Simulation summary

GW (G₀W₀@r²SCAN) gives a cadmium-for-tin substitution (Cd<sub>Sn</sub>) in ilmenite-type zinc tin trioxide (space group R-3) (25% Cd) a theoretical widest band gap in the vicinity of the Fermi level of 1.429 eV and a theoretical gap between the highest occupied and lowest unoccupied levels of 0.922 eV. Experiment gives undoped ZnSnO3 (R-3) a band gap of 3.7 eV (powder, optical absorption).
PET-OMat-S (machine-learned potential) gives SrCaPdGa (space group Amm2) (remark: without LO-TO splitting) a highest-frequency Γ mode without LO–TO splitting of 183 cm^-1.
DFT (r2SCAN) gives a neutral Ge-on-Ti antisite (next to 3 Ge, 3 Si and 2 Ti) in Ti10Ge3Si3 (space group Amm2) (32-atom cell) an avg. 1NN radial relaxation around the defect (+ outward, − inward) of 0.025 Å and a largest displacement magnitude among host-lattice atoms of 0.092 Å.
HSE12s predicts that the (110) surface of Ti5Pd (space group P4/mmm) (6.1 Å film) has an electronic density of states near the Fermi level (within about 0.2 eV) of 0.919 states/eV per atom.
GFN1-xTB (tight binding) gives neutral germanium on the silicon site (Ge<sub>Si</sub>) (site 2 of 2) in SnSi<sub>3</sub>C<sub>2</sub>Ge<sub>2</sub> (space group Fmm2) (32-atom cell) (remark: doubtful: it relaxed to a cell whose proportions differ from the given one's by over 8%) an electronic density of states near the Fermi level (within about 0.4 eV) of 0.161 states/eV per atom.
DFT (PBEsol) gives Pb<sub>5</sub>S<sub>3</sub>Se<sub>2</sub> (space group C2/m) a cell parameter a of 14.02 Å, a unit-cell edge length b of 4.230 Å and a c of 10.37 Å.
AM05 predicts that BaOsTeO<sub>6</sub> (space group P312) has a largest local magnetic moment (spin contribution) of 0.980 Bohr magnetons.
vdW-DF2 predicts that an indium-for-cobalt substitution (In<sub>Co</sub>) (site 1 of 2) in Co<sub>3</sub>Se<sub>4</sub>O<sub>10</sub>Cl<sub>2</sub> (space group C2/m) (1 in 6) has a largest local magnetic moment (spin contribution) of 2.495 Bohr magnetons.
hybrid DFT (HSE06) gives the (100) surface of Mg4NiO5 (space group C2/m) (8.6 Å film) a theoretical bandgap of 0.3 eV.
hybrid DFT (HSE06) predicts that a neutral Al vacancy in ScCu9Al2 (space group C2/m) (36-atom cell, from the pure elements) (remark: doubtful: it includes the strain energy of another functional's geometry) has a formation energy E<sub>f</sub> of 1.8 eV.
DFT-LDA predicts that TaNb<sub>2</sub>Al<sub>9</sub> (100) (space group C2/m) (4.3 Å film) has an electronic density of states near the Fermi level (within about 0.2 eV) of 1.194 states/eV per atom.
DFT (PBEsol) gives Ge<sub>3</sub>Si<sub>2</sub> (001) (space group I4<sub>1</sub>/amd) (13.9 Å film, hydrogen-capped) a valence band maximum below the vacuum level of 4.6 eV.
hybrid DFT (HSE06) predicts that a rubidium-for-cesium substitution (Rb<sub>Cs</sub>) in Cs<sub>2</sub>SbOF<sub>5</sub> (space group I4mm) (1 in 8) has a substitution energy of 0.1 eV.
optB88-vdW gives neutral sulfur on the tin site (S<sub>Sn</sub>) in Pb<sub>3</sub>SnS<sub>4</sub> (space group P-1) (32-atom cell) a theoretical widest band gap in the vicinity of the Fermi level of 0.624 eV and a theoretical gap between the highest occupied and lowest unoccupied levels of 0.624 eV.
DFT (r2SCAN) predicts that a (100)-oriented surface of CsIO<sub>3</sub> (caesium iodate) (space group Pmn2<sub>1</sub>) (13.1 Å film) has a theoretical min. direct gap of 3.711 eV. In the lab, bulk CsIO3 (R3m) shows a band gap of 4.2 eV (powder).
r²SCAN+SOC gives Ta<sub>7</sub>Ir<sub>6</sub> (10-11) (space group R-3m) (13.4 Å film) (remark: doubtful: it includes the strain energy of another functional's geometry) a surface formation energy of 3.0 J/m².
hybrid DFT (HSE06) gives ZnAlPS (11-20) (space group R3m) (17.2 Å film) a surface formation energy of 0.7 J/m².
DFT (PBEsol) gives Nb<sub>8</sub>Pd (space group Fmmm) an average volume per atom of 17 Å³/atom.
hybrid DFT (HSE06) gives Zr<sub>3</sub>NbN<sub>3</sub> (space group Cmcm) (remark: doubtful: it includes the strain energy of another functional's geometry) a formation enthalpy of -1.5 eV/atom.
hybrid DFT (HSE06) gives CsRb<sub>3</sub>Br<sub>4</sub>F<sub>4</sub> (space group Amm2) a theoretical bandgap of 3.7 eV.
DFT (r2SCAN) predicts that Fe<sub>2</sub>Au<sub>4</sub>Pd<sub>3</sub> (space group C2/m) has a density ρ of 14.43 g cm⁻³, an avg. NN distance r<sub>NN</sub> of 2.740 Å, a cell parameter a of 8.985 Å, a unit-cell edge length b of 3.910 Å, a c of 8.438 Å and a conventional unit-cell parameter β of 108.8 degrees.
hybrid DFT (HSE06) predicts that YGaF<sub>6</sub> (001) (space group Fm-3m) (12.2 Å film) has an electron affinity (EA) of 2.8 eV.
DFT (PBEsol) predicts that Pb<sub>2</sub>OF<sub>2</sub> (100) (space group P4<sub>2</sub>/nmc) (16.3 Å film) has a theoretical bandgap of 3.0 eV.
DFT (r2SCAN) predicts that MgLaAg (space group P-62m) has a cell parameter a of 7.922 Å and a c of 4.346 Å. When MgLaAg (P-62m) is measured, a = 7.888 Å (ZrNiAl type).